DFT results

Q: What does DFT (PBEsol) give for TiCrC2 (R-3m)?
A: The computed band gap is 0.00 eV.

Q: What does DFT (PBE) give for a CuInAl(110) slab (F-43m) (d_slab = 4.3 Å)?
A: The work function is 4.22 eV.

Q: What does DFT (PBEsol) give for Zr2CO (R-3m)?
A: The lattice constant a is 3.259 Å and the lattice constant c is 16.12 Å.

Q: What does vdW-DF-cx give for m-zirconium(IV) oxide?
A: The computed band gap is 3.53 eV.
Measurements on ZrO2 (P21/c) find a band gap of 5.5 eV.

Task: estimate the DFT (PBE) result for Co3Ag (Pm-3m).
Answer: volume 12.6 Å³ per atom

Q: What does PBE+D3(BJ) give for a sheet of Ni2SeTe (R3m) (1 layer)?
A: The density of states within about 0.2 eV of the Fermi level is 0.946 states/eV per atom.

Task: estimate the PET-MAD-S 1.6 (machine-learned potential) result for Li3Ag (Pm-3m).
Answer: volume 16.9 Å³ per atom

Task: estimate the HSE06@PBE result for an ordered Na0.75Li0.25S(11-20) slab (P-6m2) (d_slab = 6.5 Å).
Answer: computed smallest direct gap 2.372 eV

Q: What does AM05 give for a rock-salt baria(110) slab (d_slab = 5.9 Å)?
A: The ionization potential is 1.70 eV.
Experiment gives BaO (Fm-3m) an ionisation energy of 5 eV (photoemission threshold).

Task: estimate the DFT (LDA) result for Ti4CrWN6 (C2/m).
Answer: density of states within about 0.4 eV of the Fermi level 0.518 states/eV per atom, spin polarisation near the Fermi level 8.06 % and largest spin moment on one atom 1.703 μB

Q: What does DFT (r2SCAN) give for a neutral nitrogen interstitial (N_i) in wurtzite aluminium nitride (48-atom supercell, Al-rich conditions)?
A: The defect formation energy is 8.20 eV.

Task: estimate the revPBE result for a MgCu3(11-20) slab (R-3m) (d_slab = 4.1 Å).
Answer: density of states within about 0.2 eV of the Fermi level 0.315 states/eV per atom

Task: estimate the MACE-MPA-0 (machine-learned potential) result for a plumbous iodide(001) slab (P4_2/mnm) (d_slab = 7.1 Å).
Answer: surface energy 0.17 J/m²

Q: What does WC give for a hcp elemental lead(0001) slab (d_slab = 14.6 Å)?
A: The density of states within about 0.2 eV of the Fermi level is 0.628 states/eV per atom.

Task: estimate the DFT (LDA) result for a beta-manganese(II) pyrovanadate(010) slab (d_slab = 4.3 Å).
Answer: surface energy 0.98 J/m²

Task: estimate the DFT (PBEsol) result for the (100) surface of HfZrTi2O8 (I-4m2) (10.2 Å film).
Answer: ionization potential 7.08 eV

Q: What does DFT (PBEsol) give for titanium-site hafnium (Hf_Ti) in B27 titanium monosilicide (12.5% Hf doping)?
A: The density of states within about 0.4 eV of the Fermi level is 0.391 states/eV per atom.

Task: estimate the DFT (LDA) result for an ordered AlP0.5As0.5(11-20) slab (R3m) (d_slab = 7.9 Å) (remark: doubtful: it includes the strain energy of another functional's geometry).
Answer: surface energy 0.97 J/m²

Q: What does DFT (r2SCAN) give for neutral interstitial copper (Cu_i) in Ga2NAs (R3m) (28-atom supercell)?
A: The density of states within about 0.4 eV of the Fermi level is 0.136 states/eV per atom.

Task: estimate the RPBE result for the (001) surface of SnGeO4 (P21/c) (4.9 Å film).
Answer: ionization potential 7.05 eV

Task: estimate the DFT (r2SCAN) result for Mg5ZnCdSe7 (Imm2).
Answer: energy of formation -1.20 eV per atom

Task: estimate the DFT (PBEsol) result for a neutral Al-on-P antisite (site 3 of 3) in GaAl3P3As (Pmm2) (32-atom cell) (remark: doubtful: the moment doesn't fit the electron count, so bands are partly filled on this k-mesh).
Answer: computed gap between filled and empty levels 0.000 eV

Q: What does MACE-MPA-0 (machine-learned potential) give for Bi2TiAlO6 (I4mm) (remark: doubtful: it relaxed to a cell whose proportions differ from the given one's by over 8%)?
A: The volume is 13.3 Å³ per atom.

Q: What does DFT (PBEsol) give for the neutral oxygen vacancy (V_O) (next to 1 Hf and 1 Zr) in ordered Hf0.75Zr0.25O2 (I-42m) (24-atom supercell)?
A: The mean outward shift of the defect site's first shell of neighbours is -0.063 Å and the largest shift of a host atom is 0.141 Å.